We ran Stillinger-Weber (force field) on CdZnS$_{2}$ (P3m1) ((11$\bar{2}$0) in-plane biaxial strain of -3%) and found that its volume is 21.4 Å³/atom.

When Ge3Si (P-4m2) (-1% biaxial strain in the (100) plane) is calculated with r2SCAN meta-GGA, the volume is 21.7 Å³/atom.

We ran DFT (PBEsol) on Co$_{3}$Ni$_{4}$Cu$_{3}$ (P3m1) ((0001) in-plane biaxial strain of -3%) and found that its volume is 10.2 Å³/atom.

In the lab, unstrained BiFeO3 (R3c) shows a volume of 12.40 Å³/atom (10 K, diffraction). When rhombohedral BiFeO3 (R3c) (+1.2% biaxial strain in the (0001) plane) is calculated with DFT (PBEsol), the volume is 12.3 Å³/atom.

When Pb$_{3}$Zr$_{2}$TiO$_{9}$ (Amm2) ((001) in-plane biaxial strain of -0.5%) is calculated with SevenNet-l3i5+D3(BJ) (machine-learned potential), the volume is 14.0 Å³/atom.

When Sn4S5Se3 (Cm) (-1.5% biaxial strain in the (100) plane) is calculated with DFT-LDA, the volume is 23.2 Å³/atom.

We ran r2SCAN meta-GGA on TiTaRuCu (F$\bar{4}$3m) (P = 6 GPa) and found that its volume is 14.6 Å³/atom.

As measured, unstrained NaLiV2O6 (C2/c) has a volume of 13.27 Å³/atom (diffraction). When NaLiV2O6 (C2/c) (+2% biaxial strain in the (001) plane) is calculated with DFT (PBEsol), the volume is 13.9 Å³/atom.

We ran DFT-LDA on Sc$_{2}$GeSb$_{2}$Te$_{7}$ (P$\bar{3}$m1) and found that its volume is 28.6 Å³/atom.

When AgInOS (P3m1) (P = 1 GPa) is calculated with DFT (PBE), the volume is 19.9 Å³/atom.

We ran r2SCAN meta-GGA on SnGeTe$_{2}$ (C2/m) (ordered variant in C2/m) and found that its volume is 29.7 Å³/atom.

We ran DFT (PBE) on RuFe$_{3}$Pb$_{4}$ (R3) and found that its volume is 20.0 Å³/atom.

We ran PET-MAD-S 1.6 (machine-learned potential) on Ba$_{2}$ZrSnO$_{6}$ (P4/mmm) (under uniaxial strain of +1.5% in the [001] direction) and found that its volume is 14.6 Å³/atom.

In the lab, InN (P63mc) shows a volume of 15.39 Å³/atom (diffraction). We ran DFT-LDA on indium nitride (InN) (P6$_{3}$/mmc) and found that its volume is 12.5 Å³/atom.

We ran DFT (PBE) on Bi$_{4}$O$_{4}$SeTe (C2/m) (under uniaxial strain of -1.5% in the [001] direction) and found that its volume is 19.9 Å³/atom.

We ran DFT (PBEsol) on NbTiN2 (R3m) and found that its volume is 12.4 Å³/atom.

When NaLaHfZrO6 (I-4) is calculated with r2SCAN meta-GGA, the volume is 13.4 Å³/atom.

In the lab, MoN (P63mc) shows a volume of 10.01 Å³/atom (diffraction). We ran DFT (PBEsol) on zinc-blende molybdenum mononitride and found that its volume is 12.2 Å³/atom.

We ran optB88-vdW on SnPO$_{3}$ (C2/m) and found that its volume is 16.6 Å³/atom.

We ran WC on Cd$_{2}$HfZrO$_{6}$ (R3) and found that its volume is 13.1 Å³/atom.

When 1T-SnSSe ((0001) in-plane biaxial strain of -0.75%) is calculated with DFT-LDA, the volume is 22.9 Å³/atom.

We ran r2SCAN meta-GGA on NaLaSn2O6 (Fm-3m) (at 10 GPa) and found that its volume is 12.4 Å³/atom.

When MoMnN (I-4m2) is calculated with DFT (PBE), the volume is 11.1 Å³/atom.

We ran PBE+D3(BJ) on In2TeSe (R3m) and found that its volume is 32.2 Å³/atom.